First-principles data

Ag2WO4 (Pnn2) / PET-OMATPES (a learned potential that was trained on r²SCAN), at its own relaxed structure and not DFT's (remark: in space group Pnnm) / E_form: -1.4 eV per atom; vs experiment: Ag2WO4 (phase not stated): formation enthalpy = -221.2 kcal/mol (298 K)
rhombohedral perovskite PrAlO3 / HSEsol / E_form: -3.5 eV per atom
CsDyZnTe3 (Cmcm) / PBE+D3 / E_form: -1.1 eV per atom
VCl3 (R-3) / LAK / E_form: -1.8 eV per atom; vs experiment: formation enthalpy = -137 kcal/mol (298 K)
rhombohedral CuFeO2 / r²SCAN+D4 / E_form: -1.2 eV per atom; vs experiment: formation enthalpy = -512.9 kJ/mol (298 K)
zircon-type ZrSiO4 / r²SCANh / E_form: -3.5 eV per atom; vs experiment: formation enthalpy = -2033.4 kJ/mol (zircon, 298 K)
WOF4 (P-1) / PET-OMATPES (a learned potential that was trained on r²SCAN), at its own relaxed structure and not DFT's / E_form: -2.7 eV per atom; vs experiment: WOF4 (C2/m): formation enthalpy = -1500 kJ/mol (alkaline hydrolysis calorimetry)
A15 Ti3Ir (Pm-3n) / vdW-DF3-opt2 / E_form: -0.6 eV per atom